Q: What does HSE06 give for CaIrO3-type MgGeO₃?
A: The calculated bandgap energy is 4.81 eV.
Experiment gives MgGeO3 (Pbca) an optical gap of 5.68 eV (polycrystal, 295 K, diffuse reflectance).

Q: What does r2SCAN give for Au₂Ag₅ in C2/m?
A: The calculated bandgap energy is 0.00 eV.

Task: estimate the HSE06 result for AlSrBa₂O in P4/mmm.
Answer: calculated bandgap energy 0.00 eV

Task: estimate the SOGGA result for SrNiIn4 in Cmcm.
Answer: calculated bandgap energy 0.00 eV

Q: What does HSE06 give for an Au₂Pd(112̄0) slab in R3̄m (d_slab = 7.1 Å)?
A: The calculated bandgap energy is 0.00 eV.

Task: estimate the TM result for a two-dimensional structure of CoTeI in C2/m (2-layer-thick film).
Answer: calculated bandgap energy 0.63 eV

Q: What does HISS give for a sheet of In2Sb2Se3Te3 in P1 (1 layer)?
A: The calculated bandgap energy is 0.00 eV.

Task: estimate the HSE06 result for the (100) surface of CsAlTe2 in I4/mcm (9.0 Å film).
Answer: calculated bandgap energy 3.25 eV

Q: What does r2SCAN give for the (10-10) surface of TiIrPt in P63/mmc (11.3 Å film)?
A: The calculated bandgap energy is 0.00 eV.

Task: estimate the HSE06 result for an ordered Cd₀.₈Zn₀.₂Te(100) slab in I4̄ (d_slab = 10.1 Å).
Answer: calculated bandgap energy 1.76 eV
When Cd0.8Zn0.2Te (alloy, F-43m) is measured, the optical gap is 1.57 eV (300 K, transmission cut-on energy, optical transmission).

Q: What does r²SCAN+SOC give for a La₃As₂S(101̄0) slab in P3̄m1 (d_slab = 11.1 Å)?
A: The calculated bandgap energy is 0.00 eV.

Task: estimate the HSE06 result for a RhCs₄O₄(100) slab in I4/m (d_slab = 4.3 Å) (remark: not the ground state).
Answer: calculated bandgap energy 1.65 eV

Q: What does r2SCAN give for V₂Se₃ in Cm (remark: doubtful: a missing or small moment may come from starting with too little spin, or none)?
A: The calculated bandgap energy is 0.22 eV.

Q: What does HISS give for a Li₂RbF₃(100) slab in Immm (d_slab = 3.8 Å)?
A: The calculated bandgap energy is 8.43 eV.

Q: What does r²SCAN+D3(BJ) give for a two-dimensional structure of ZnPSeS₂ in C2/m (thickness 1 layer)?
A: The calculated bandgap energy is 2.42 eV.

Q: What does PBEsol give for ZrNb2MoB4 in C2/m?
A: The calculated bandgap energy is 0.00 eV.

Q: What does HSE06 give for a BiAs₃Se₆(010) slab in P2₁/m (d_slab = 7.7 Å)?
A: The calculated bandgap energy is 1.16 eV.

Task: estimate the vdW-DF-cx result for the (11-20) surface of LuBiO2 in R-3m (3.4 Å film).
Answer: calculated bandgap energy 0.00 eV

Task: estimate the HSE06 result for Ti6PtGe2 in P-62m.
Answer: calculated bandgap energy 0.00 eV

Q: What does HSE06 give for 1T-CrTe2 in P-3m1?
A: The calculated bandgap energy is 0.00 eV.

Q: What does PBEsol give for GaZr₅HfSb₂ in Amm2?
A: The calculated bandgap energy is 0.00 eV.

Q: What does HSE12 give for an InIr₂W(110) slab in P4/mmm (d_slab = 16.1 Å)?
A: The calculated bandgap energy is 0.00 eV.

Task: estimate the PBEsol result for the (001) surface of MgCd2SSe2 in Immm (11.7 Å film) (remark: doubtful: the gap is so narrow that the bands may be crossed or inverted).
Answer: calculated bandgap energy 0.13 eV

Task: estimate the r2SCAN result for Ca6Cu2Au in P-31m.
Answer: calculated bandgap energy 0.00 eV